We ran HSE06@PBE on a nanosheet of Ga1 Se1 (in the GaTe lattice) and found that its calculated smallest direct gap is 1.645 eV.

We ran LAK on In4TeSe2S (space group Fmm2) (-2% biaxial strain in the (001) plane) and found that its calculated smallest direct gap is 0.254 eV.

We ran DFT (PBE) on In1 O3 Sc1 (space group R-3c) and found that its calculated smallest direct gap is 1.920 eV.

We ran hybrid DFT (HSE06) on alpha-quartz SiO2 (space group P3221) (+1.6% biaxial strain in the (0001) plane) and found that its calculated smallest direct gap is 8.221 eV. When unstrained SiO2 (P42/mnm) is measured, the optical gap is 8.75 eV (single crystal, 290 K, optical absorption threshold).